DFT results

| formula | space group | case | method | remark | result | measured |
|---|---|---|---|---|---|---|
| Pb7S6Te | R-3m, rhombohedral | substitutional arsenic impurity at the tellurium site (AsTe), 1 out of 4 | r2SCAN | - | cell length a 4.269 Å; length of lattice vector c 72.96 Å; doped-site bond distance d_avg, averaged over the 6 nearest neighbours 2.999 Å; per-atom volume change ΔV/V0 -1.074 % | - |
| Ru3AuAl4 | Pmmm, orthorhombic | substitutional gallium impurity at the aluminum site (GaAl) (next to 6 Al and 8 Ru), 1 out of 16 | HSE06 | - | substitution energy E_sub 0.84 eV | - |
| In3AlP4 | R-3m | (11-20) surface, 9.5 Å film | HSE06 | - | calculated band gap 0.00 eV | In3AlP4 (alloy, P63mc): band gap 2.05 eV (nanostructure, 300 K, cathodoluminescence) |
| PdZrAs2 | P4/nmm | - | r2SCAN | - | DOS near EF (about ±0.2 eV) 0.566 states/eV per atom | - |
| Nb2Mo2S7Se | Pm, monoclinic | neutral sulfur vacancy (VS) (site 6 of 7), 24-atom simulation cell | rev-vdW-DF2 | - | DOS near EF (about ±0.4 eV) 0.482 states/eV per atom | - |
| NbVO5 | Pnma | Hf substituting for V, 1 in 4 | r2SCAN+D3(BJ)-ATM | - | substitution energy E_sub 0.42 eV | - |
| TiNb2Si3Ge3 | C2, monoclinic | - | r2SCAN | - | bulk elastic modulus 158 GPa | - |
| Ag4CdHgSi2Se2Te6 | Cm, monoclinic | - | r2SCAN | - | hole effective mass mh* harmonically averaged over directions 0.536 m_0; ΔE_mix vs. P1 Ag2CdSiSeTe3 and P1 Ag2HgSiSeTe3 1.058 meV atom⁻¹ | - |
| HfPdSi | P-62m, hexagonal | (10-10) surface plane, 13.2 Å thick film | PBEsol | - | DOS near EF (about ±0.2 eV) 0.349 states/eV per atom | - |
| La2Zn6SiGe | Amm2, orthorhombic | - | PBEsol+D3(BJ) | doubtful: it includes the strain energy of another functional's geometry | ΔE_mix vs. I4mm LaZn3Si and I4mm LaZn3Ge 0.027 meV atom⁻¹ | - |
| LuH2O2Cl | P21/m, monoclinic | (010) surface plane, 6.9 Å thick film | r2SCAN | - | IP 7.48 eV | - |
| MgPt3O6 | Cmmm | Sc substituting for Mg, 1 in 4 | r2SCAN | - | cell length a 7.050 Å; lattice parameter b 9.904 Å; length of lattice vector c 3.245 Å; doped-site bond distance d_avg, averaged over the 8 nearest neighbours 2.270 Å; per-atom volume change ΔV/V0 1.127 % | - |
| Co2Zn2Ga | P4/mbm | (100) surface, 5.9 Å film | r2SCAN | doubtful: this method may have relaxed the cell to another structure than the given one | net spin moment 0.56 μ_B/atom | - |
| Ca2CdAsBi | Cmc21 | (010) surface, 8.1 Å film | r2SCAN | - | γ_surf 0.75 J m-2 | - |
| Ga5AlN2P4 | Cm | neutral N vacancy (site 1 of 2), 36-atom cell, from the pure elements | PET-MAD-S 1.6 (machine-learned potential) | - | defect formation enthalpy ΔHf 2.15 eV | - |
| Au3Cu3Ga | P63/m | (10-10) surface, 12.5 Å film | PET-OMat-S (machine-learned potential) | - | γ_surf 0.96 J m-2 | - |